Calculated properties

We ran LDA on octalithium plumbate in R-3, no. 148 and found that its theoretical bandgap is 2.46 eV.
When stishovite (silicon(IV) oxide) (-1.2% uniaxial strain along [110]) is calculated with r2SCAN, the static ε_r is 10.2. Experimentally, unstrained SiO2 (amorphous, silica glass) has a static permittivity of 3.8 (298 K).
When PtNi2TeO6 in R3 (-2.4% uniaxial strain along [11-20]) is calculated with MACE-MPA-0 (machine-learned potential), the volume per atom is 11.8 Å³ per atom.
When Ta6AuAg in Pm-3, no. 200 is calculated with PBEsol, the unit-cell parameter a is 5.178 Å, the calculated density is 16.63 g/cc and the average nearest-neighbor distance is 2.658 Å.
When Sr2RuSnO6 in P4/mmm is calculated with LDA, the volume per atom is 12.3 Å³ per atom.
When BaSrZr2O6 in Pmm2, no. 25 is calculated with r2SCAN, the unit-cell parameter a is 4.176 Å, the lattice parameter b is 8.349 Å, the c-axis lattice parameter is 4.180 Å, the calculated density is 5.737 g/cc, the average nearest-neighbor distance is 2.237 Å and the minimum Zr–neighbor distance d_min is 2.061 Å.
When Fe6PtCo in P4/mmm, no. 123 (+1.5% biaxial strain in the (110) plane) is calculated with MS2, the net magnetization is 2.34 Bohr magnetons per atom.
We ran r2SCAN+rVV10 on Sn2Ge2SSe3 in Pm, no. 6 and found that its shortest Se–neighbor distance in the first coordination shell is 2.571 Å and its maximum distance from Se to its first-shell neighbors is 2.756 Å.
We ran PBEsol on Sr2HfTiO6 in Amm2, no. 38 (remark: without LO-TO splitting) and found that its top zone-centre optical mode is 781 cm^-1.
When zirconium(III) nitride in P6_3/mmc, no. 194 is calculated with PBE, the theoretical bandgap is 0.00 eV. In experiments on ZrN (Fm-3m), the band gap is 0 eV (a metal, no gap).
When Ge7Sn in P3m1, no. 156 is calculated with revPBE (remark: doubtful: it includes the strain energy of another functional's geometry), the formation enthalpy is 0.06 eV/atom.
We ran PBE on cubic SbK3 in Fm-3m (remark: doubtful) and found that its average ε_∞ is 7.735 and its n_avg (long-wavelength limit, mean over directions) is 2.781.
When 4H-germanium (-2% biaxial strain in the (0001) plane) is calculated with PW91, the lowest q = 0 optical phonon frequency ν_opt (minus sign if imaginary) is 46.95 cm^-1.
When diiron nitride in P-31m, no. 162 is calculated with optB88-vdW (remark: doubtful: it includes the strain energy of another functional's geometry), the formation enthalpy is -0.15 eV/atom. Experimentally, Fe2N (phase not stated) has a formation enthalpy of -3.8 kJ/mol, or -0.0131 eV/atom (298 K).
When SnSi7 in P-43m, no. 215 is calculated with MACE-MPA-0 (machine-learned potential), the volume per atom is 22.2 Å³ per atom.
We ran MACE-MPA-0+D3(BJ) (machine-learned potential) on HfZr2TiO8 in I-4, no. 82 (+3% biaxial strain in the (001) plane) and found that its volume per atom is 11.7 Å³ per atom.
When HgBr in I4/mmm (+1.6% uniaxial strain along [100], other dimensions held) is calculated with r2SCAN (remark: doubtful), the hole conductivity effective mass (directional harmonic mean) is 0.761 m_e.
When HfRh3 in Pm-3m is calculated with r2SCAN, the unit-cell parameter a is 3.913 Å, the calculated density is 13.51 g/cc, the average nearest-neighbor distance is 2.767 Å, the shortest Hf–neighbor distance in the first coordination shell is 2.767 Å and the maximum distance from Hf to its first-shell neighbors is 2.767 Å. Measurements on HfRh3 (Pm-3m) find a = 3.912 Å (Cu3Au type).
We ran PBE+D3(BJ) on indium monoarsenide in P6_3/mmc, no. 194 (at 4 GPa) and found that its DOS(E_F) is 0.372 states/eV per atom and its average Fermi velocity is 8.038 10⁵ m/s.
When MnFe2CoB2 in Cm (+0.8% biaxial strain in the (001) plane) is calculated with PBE, the maximum distance from B to its first-shell neighbors is 2.166 Å and the ε_zz (z normal to the (001) plane) is -0.529 %.
We ran r2SCAN on HgZnSe2 in P3m1, no. 156 (+1.6% biaxial strain in the (10-10) plane) and found that its volume per atom is 26.4 Å³ per atom.
When HfZrSn2Se8 in C2 (-3% biaxial strain in the (010) plane) is calculated with PBEsol, the unit-cell parameter a is 7.910 Å, the lattice parameter b is 11.22 Å, the c-axis lattice parameter is 7.912 Å, the calculated density is 5.386 g/cc, the average nearest-neighbor distance is 2.529 Å and the shortest Sn–neighbor distance in the first coordination shell is 2.552 Å.
When CaHgZn2S4 in P3m1, no. 156 is calculated with PBE, the formation enthalpy is -0.84 eV/atom.
We ran rev-vdW-DF2 on Cr2O3 in R-3c (at 7.5 GPa) and found that its net magnetization is 0.00 Bohr magnetons per atom.